- MgSiP<sub>2</sub> (magnesium silicon diphosphide) in Pna2<sub>1</sub>: PBEsol volume 20.8 Å³ per atom [experimental value: MgSiP2 (I-42d): volume = 20.65 Å³/atom (diffraction)]
- 4H-carborundum: PBEsol volume 10.3 Å³ per atom [experimental value: SiC (R3m): volume = 10.35 Å³/atom (diffraction)]
- LuScInN<sub>3</sub> in Imm2: PBEsol volume 12.3 Å³ per atom
- rock-salt CdTe in Fm-3m: PBE density of states within about 0.2 eV of the Fermi level 0.441 states/eV per atom, mean Fermi velocity 5.389 10⁵ m/s